Calculated properties

compound & symmetry & case & method & ionization potential [eV] & experiment \\
\hline
2H-SiC & P63mc & (11-20) surface, 7.7 Å film, hydrogen-capped & PBE0@PBE & 6.14 & - \\
monoclinic ZrSnS$_{4}$ & P2/m, no. 10 & isolated sheet, 2 ML & r2SCAN+rVV10 & 6.92 & - \\
trigonal PbZrBr$_{6}$ & P312, no. 149 & isolated sheet, 2 ML & HSE06@PBE & 7.48 & - \\
ZnSiN2 & P3m1 & (11-20) surface, 4.6 Å film & PBEsol & 5.62 & - \\
(0001)-oriented β-Sn$_{3}$N$_{4}$ surface & - & 8.6 Å slab & PBE & 5.81 & Sn3N4 (Fd-3m): ionisation energy = 5.9 eV (film) \\
epsilon-InSe & - & isolated sheet, 1-layer slab & HSE06@PBE & 6.45 & - \\
(100)-oriented orthorhombic HPbOBr surface & Pnma, no. 62 & 3.6 Å slab & LDA & 6.25 & - \\
(100)-oriented tetragonal SiGe$_{5}$ surface & I$\bar{4}$m2, no. 119 & hydrogen-terminated film, 8.0 Å thick & LDA & 4.14 & - \\
LiAlO2 & P41212 & (001) surface, 14.1 Å film & HSE06 & 7.51 & - \\
(10$\bar{1}$0)-oriented hexagonal CdZn$_{2}$Se$_{3}$ surface & P6$_{3}$mc, no. 186 & 10.6 Å slab & PBE & 5.55 & - \\
hexagonal BN & P$\bar{6}$m2, no. 187 & isolated sheet, 1-layer slab & LDA & 6.07 & - \\
(100)-oriented orthorhombic GeSiO$_{4}$ surface & Cmmm, no. 65 & 9.2 Å slab & TPSS & 7.84 & - \\
(100)-oriented tetragonal BaSrTiO$_{4}$ surface & I4mm, no. 107 & 9.8 Å slab & HSE06 & 4.67 & - \\
(110)-oriented cubic AlAs surface & - & 8.1 Å slab & PBEsol+D3(BJ) & 5.32 & AlAs (F-43m): ionisation energy = 6 eV \\
(11$\bar{2}$0)-oriented wurtzite SiGe surface & P6$_{3}$mc, no. 186 & hydrogen-terminated film, 7.8 Å thick & PBEsol & 4.76 & - \\
(10$\bar{1}$0)-oriented hexagonal InGaAlAs$_{3}$ surface & P6$_{3}$mc, no. 186 & 10.6 Å slab & HSE06@PBE & 5.19 & - \\